Computed values

With r²SCAN+rVV10, we obtain for Ge4SSe7 in P3m1 a cell volume per atom of 22.6 Å3/atom. With PBEsol, we obtain for AlB2-type manganese diboride (shear strain of +2.25% between the [0001] and [11-20] directions) a net spin moment of 0.00 μB per atom. Experiment gives unstrained MnB2 (AlB2 type, P6/mmm) a saturation moment per atom of 0.0833 μB (bulk magnetic measurements). With HSE12, we obtain for SrMg4 in I4/m a calculated electronic band gap of 0.00 eV. With MACE-MPA-0 (machine-learned potential), we obtain for CaLa2SiO6 in R-3 an arithmetic mean of the Voigt and Reuss shear moduli of 50.09 GPa, a VRH Young's modulus of 134.3 GPa, an elastic stiffness coefficient c11 of 224.1 GPa, an elastic stiffness coefficient c12 of 89.79 GPa, an elastic stiffness coefficient c13 of 94.76 GPa and an elastic stiffness coefficient c33 of 261.3 GPa. Calculations on Au3Ag2 in C2/m ((001)-plane biaxial strain: -1.2%) with PBEsol yield a wavenumber of the lowest-lying optical phonon at the Brillouin zone centre (negative if imaginary) of 60.77 1/cm. Calculations on CaZrPbO5 in P-1 (ε_[100] = +1.2%, uniaxial) with HSE06 yield a calculated electronic band gap of 2.97 eV. With AM05, we obtain for LaSc2Al3N6 in P3m1 a DOS near E_F (about ±0.4 eV) of 0.207 states/eV per atom. With r2SCAN, we obtain for In2Ga2AsSbP2 in Pm (at 1 GPa) a calculated electronic band gap of 0.40 eV. Calculations on B2Al5As4Sb3 in R3m with PBEsol (remark: without LO-TO splitting) yield a highest optical phonon frequency at Γ of 553 1/cm. Calculations on Ta2W2Mo in C2/m with MS-B86bl yield a ΔE_f of -0.10 eV/atom. With r2SCAN, we obtain for double perovskite strontium aluminum niobate a static relative permittivity of 25.6. When it is measured, the static permittivity is 18.7 (polycrystal, 90 K, capacitance bridge). With SevenNet-l3i5+D3(BJ) (machine-learned potential), we obtain for La3BiS3 in C2/m a cell volume per atom of 32.9 Å3/atom. With PBEsol, we obtain for Mg2BeHgZn2TeS5 in P1 a polycrystalline transverse sound velocity of 2.414 km/s and a Debye temperature (elastic) of 289.5 K. Calculations on ZnGe in Cm with HSE06 (remark: doubtful) yield a Fermi-surface average of v_F of 8.055 10⁵ m/s. With r2SCAN, we obtain for Mg3ZnO4 in C2/m ((100)-plane biaxial strain: +1.5%) a longest O bond length in the first coordination shell of 2.152 angstrom and an ε_⊥ (normal to the (100) plane) of -0.676 %. Calculations on AgAuIn4 in P4/mmm with WC yield a DOS near E_F (about ±0.2 eV) of 0.379 states/eV per atom. Calculations on Sr4Zr3PbO12 in Im-3m with HSE06 yield a cell volume per atom of 14.4 Å3/atom. With r2SCAN, we obtain for barium indate (Ba2In2O5) in P4/mmm a cell volume per atom of 16.5 Å3/atom. As measured, Ba2In2O5 (Ima2) has a volume of 16.97 Å³/atom (diffraction). With PBEsol, we obtain for CaInGe in P6_3/mmc a bulk resistivity × MFP, c direction of 16.60 10⁻¹⁶ Ω m². Calculations on LiRuBr4 in I-4 with r2SCAN yield an average electron effective mass of 3.21 m0. With PET-OMat-S (machine-learned potential), we obtain for Zr2GeSi2 in C2/c a K_0 of 114 GPa. With SCAN, we obtain for YPdAu4 in R3m a DOS near E_F (about ±0.2 eV) of 0.461 states/eV per atom. Calculations on Ba4N2FCl in R-3m with PBEsol yield a cell volume per atom of 24.4 Å3/atom. With PBEsol, we obtain for BaSrW2O8 in I-4m2 a cell volume per atom of 17.8 Å3/atom. Calculations on Ca4Ag3AuAs4 in Imm2 with LDA yield a calculated electronic band gap of 0.00 eV. Calculations on Hg3SSeTe in Imm2 with PBEsol yield an arithmetic mean of the Voigt and Reuss shear moduli of 13.55 GPa, a VRH Young's modulus of 37.30 GPa, a polycrystalline Poisson's ratio ν (Hill average) of 0.376, a longitudinal wave velocity of the polycrystalline aggregate of 2.938 km/s, a polycrystalline transverse sound velocity of 1.309 km/s and a Debye temperature (elastic) of 142.5 K. Calculations on Mg2ZnO3 in I4/mmm (at 4 GPa) with r2SCAN yield a dilatation ΔV/V of -2.120 %. Calculations on NiAuTe in P4/nmm with MACE-MPA-0 (machine-learned potential) yield a wavenumber of the lowest-lying optical phonon at the Brillouin zone centre (negative if imaginary) of 31.03 1/cm. Calculations on Pd3Sn in Pmmn (in the unit cell of Cu3Sn) with PET-OMAD-S (machine-learned potential) (remark: without LO-TO splitting) yield a highest optical phonon frequency at Γ of 309 1/cm. With PBEsol, we obtain for LiLuC2O6 in R-3 (ε_[0001] = +1.6%, uniaxial) a calculated E_g (direct) of 4.955 eV. With BLYP, we obtain for Mo2RuNi in Pmmm a DOS near E_F (about ±0.2 eV) of 1.020 states/eV per atom, a Fermi-surface average of v_F of 3.388 10⁵ m/s and an energy difference ΔE with respect to the P4/mmm phase of 37.36 meV atom⁻¹. Calculations on AsP3 in R3 with r2SCAN yield a cell volume per atom of 20.6 Å3/atom.